Simulation summary

When RbYbF3 in Pm-3m is calculated with r2SCAN+rVV10 (remark: the magnetic order is undecided), the maximum on-site magnetic moment is 0.11 Bohr magnetons, the saturation magnetization is 0.01 T and the ferromagnetic stabilization energy relative to the lowest competing magnetic order is 4 meV per magnetic atom. When Gd2Au in Pnma is calculated with r²SCAN, the maximum on-site magnetic moment is 7.18 Bohr magnetons and the abs(P(E_F)) is 0.0 %. We ran r²SCAN on NiAs-type CoSe in P63/mmc and found that its maximum on-site magnetic moment is 1.53 Bohr magnetons, its saturation magnetization is 0.53 T, its abs(P(E_F)) is 6 % and its ferromagnetic stabilization energy relative to the lowest competing magnetic order is 7 meV per magnetic atom. When Rb₂Mn₃S₄ in No. 8 is calculated with r²SCAN, the maximum on-site magnetic moment is 4.01 Bohr magnetons, the saturation magnetization is 0.00 T and the ferromagnetic stabilization energy relative to the lowest competing magnetic order is -291 meV per magnetic atom. When BeMnO₃ in No. 167 is calculated with GGA-PBE, the maximum on-site magnetic moment is 2.28 Bohr magnetons, the saturation magnetization is 0.00 T and the ferromagnetic stabilization energy relative to the lowest competing magnetic order is -98 meV per magnetic atom. We ran r2SCAN+U on Na2CrO3 in C2/m and found that its maximum on-site magnetic moment is 1.72 Bohr magnetons, its saturation magnetization is 0.00 T and its ferromagnetic stabilization energy relative to the lowest competing magnetic order is -6 meV per magnetic atom. When Gd₂SnS₅ in No. 55 is calculated with r²SCAN, the maximum on-site magnetic moment is 6.98 Bohr magnetons, the saturation magnetization is 0.00 T and the ferromagnetic stabilization energy relative to the lowest competing magnetic order is -5 meV per magnetic atom. When NiFeF₆ in No. 155 is calculated with r2SCAN+U (remark: the magnetic order is undecided), the maximum on-site magnetic moment is 4.05 Bohr magnetons, the saturation magnetization is 0.12 T and the ferromagnetic stabilization energy relative to the lowest competing magnetic order is -22 meV per magnetic atom. When MnFeCo₄AlSi in No. 123 is calculated with r²SCAN, the maximum on-site magnetic moment is 3.07 Bohr magnetons, the saturation magnetization is 1.31 T, the abs(P(E_F)) is 99 % and the ferromagnetic stabilization energy relative to the lowest competing magnetic order is 108 meV per magnetic atom. When ZnMnVO₄ in No. 74 is calculated with r2SCAN+U, the maximum on-site magnetic moment is 4.02 Bohr magnetons, the saturation magnetization is 0.92 T and the ferromagnetic stabilization energy relative to the lowest competing magnetic order is 6 meV per magnetic atom. We ran r²SCAN on Ba₂Ni₃N₂ in No. 64 and found that its maximum on-site magnetic moment is 0.39 Bohr magnetons, its saturation magnetization is 0.10 T, its abs(P(E_F)) is 2 % and its ferromagnetic stabilization energy relative to the lowest competing magnetic order is 0.0 meV per magnetic atom. When CsV₂OSe₂ in No. 123 is calculated with r2SCAN+rVV10, the maximum on-site magnetic moment is 1.63 Bohr magnetons, the saturation magnetization is 0.00 T, the abs(P(E_F)) is 0.0 % and the ferromagnetic stabilization energy relative to the lowest competing magnetic order is -211 meV per magnetic atom. When CuPdO₂ in No. 53 is calculated with r²SCAN, the maximum on-site magnetic moment is 0.58 Bohr magnetons, the saturation magnetization is 0.00 T and the ferromagnetic stabilization energy relative to the lowest competing magnetic order is -50.2 meV per magnetic atom. When K4CoO2F3 in P4/nmm is calculated with r²SCAN, the maximum on-site magnetic moment is 2.58 Bohr magnetons, the saturation magnetization is 0.00 T and the ferromagnetic stabilization energy relative to the lowest competing magnetic order is -168 meV per magnetic atom. When Ba₂MnUO₆ in No. 225 is calculated with r²SCAN, the maximum on-site magnetic moment is 4.06 Bohr magnetons, the saturation magnetization is 0.39 T and the ferromagnetic stabilization energy relative to the lowest competing magnetic order is 1 meV per magnetic atom. When Ba2FeP2F in P-4m2 is calculated with r²SCAN, the maximum on-site magnetic moment is 3.03 Bohr magnetons, the saturation magnetization is 0.00 T, the abs(P(E_F)) is 0.0 % and the ferromagnetic stabilization energy relative to the lowest competing magnetic order is -311 meV per magnetic atom. We ran r²SCAN on KCu₃PtO₆ in No. 166 (remark: the magnetic order is undecided) and found that its maximum on-site magnetic moment is 0.43 Bohr magnetons, its saturation magnetization is 0.12 T, its abs(P(E_F)) is 100 % and its ferromagnetic stabilization energy relative to the lowest competing magnetic order is 0.0 meV per magnetic atom. We ran r2SCAN+rVV10 on Ta₃VS₆ in No. 182 (remark: the magnetic order is undecided) and found that its maximum on-site magnetic moment is 1.80 Bohr magnetons, its saturation magnetization is 0.00 T, its abs(P(E_F)) is 0.0 % and its ferromagnetic stabilization energy relative to the lowest competing magnetic order is -4 meV per magnetic atom. We ran GGA-PBE on NiMnSb2O6 in R3 and found that its maximum on-site magnetic moment is 2.29 Bohr magnetons, its saturation magnetization is 0.10 T and its ferromagnetic stabilization energy relative to the lowest competing magnetic order is -26 meV per magnetic atom. We ran r2SCAN+U on CoFe₂TcO₆ in No. 155 and found that its maximum on-site magnetic moment is 3.89 Bohr magnetons, its saturation magnetization is 0.00 T and its ferromagnetic stabilization energy relative to the lowest competing magnetic order is -216 meV per magnetic atom. Measurements on Fe2TeO6 (P42/mnm) find an ordered moment of 4.19 μB (powder, for Fe, 4.2 K, neutron diffraction). When Fe2TeO6 in P42/mnm is calculated with r2SCAN+U, the maximum on-site magnetic moment is 4.02 Bohr magnetons, the saturation magnetization is 0.00 T and the ferromagnetic stabilization energy relative to the lowest competing magnetic order is -85 meV per magnetic atom. When Cs₂NiAs₂ in No. 123 is calculated with r²SCAN, the maximum on-site magnetic moment is 0.25 Bohr magnetons, the saturation magnetization is 0.03 T, the abs(P(E_F)) is 8 % and the ferromagnetic stabilization energy relative to the lowest competing magnetic order is 41 meV per magnetic atom. We ran r²SCAN on Mn₄N₃ in No. 123 and found that its maximum on-site magnetic moment is 3.38 Bohr magnetons, its saturation magnetization is 0.09 T, its abs(P(E_F)) is 26 % and its ferromagnetic stabilization energy relative to the lowest competing magnetic order is -211 meV per magnetic atom. We ran PBE+U on FeAuF₄ in No. 12 and found that its maximum on-site magnetic moment is 3.97 Bohr magnetons, its saturation magnetization is 0.00 T and its ferromagnetic stabilization energy relative to the lowest competing magnetic order is -132 meV per magnetic atom. We ran r2SCAN+U on PbVF₆ in No. 225 (remark: the magnetic order is undecided) and found that its maximum on-site magnetic moment is 0.79 Bohr magnetons, its saturation magnetization is 0.07 T and its ferromagnetic stabilization energy relative to the lowest competing magnetic order is 0.0 meV per magnetic atom. When Li₂VF₆ in No. 162 is calculated with r2SCAN+rVV10 (remark: the magnetic order is undecided), the maximum on-site magnetic moment is 0.79 Bohr magnetons, the saturation magnetization is 0.13 T and the ferromagnetic stabilization energy relative to the lowest competing magnetic order is 0.0 meV per magnetic atom. In the lab, Fe4B (amorphous) shows a saturation magnetisation of 1.6 T (293 K, Metglas). When Fe₄B in No. 127 is calculated with r²SCAN, the maximum on-site magnetic moment is 2.94 Bohr magnetons, the saturation magnetization is 2.17 T, the abs(P(E_F)) is 47 % and the ferromagnetic stabilization energy relative to the lowest competing magnetic order is 179 meV per magnetic atom. We ran r²SCAN on CsNiO₂ in No. 63 and found that its maximum on-site magnetic moment is 0.59 Bohr magnetons, its saturation magnetization is 0.14 T, its abs(P(E_F)) is 100 % and its ferromagnetic stabilization energy relative to the lowest competing magnetic order is 0.0 meV per magnetic atom. In experiments on NiCO3 (R-3c), the ordered moment is 1.9 μB (for Ni, at 4.5 K, by neutron diffraction, on a powder). We ran r2SCAN+rVV10 on NiCO3 in R-3c and found that its maximum on-site magnetic moment is 1.66 Bohr magnetons, its saturation magnetization is 0.00 T and its ferromagnetic stabilization energy relative to the lowest competing magnetic order is -9 meV per magnetic atom. When Ca₃Fe₂O₅Cl₂ in No. 42 is calculated with r²SCAN, the maximum on-site magnetic moment is 3.60 Bohr magnetons, the saturation magnetization is 0.00 T and the ferromagnetic stabilization energy relative to the lowest competing magnetic order is -378 meV per magnetic atom. We ran r2SCAN+U on CaLuFeO₄ in No. 129 and found that its maximum on-site magnetic moment is 3.81 Bohr magnetons, its saturation magnetization is 0.00 T and its ferromagnetic stabilization energy relative to the lowest competing magnetic order is -262 meV per magnetic atom. When Cr₃ReB₂ in No. 42 is calculated with r²SCAN, the maximum on-site magnetic moment is 1.22 Bohr magnetons, the saturation magnetization is 0.00 T, the abs(P(E_F)) is 1 % and the ferromagnetic stabilization energy relative to the lowest competing magnetic order is -16 meV per magnetic atom.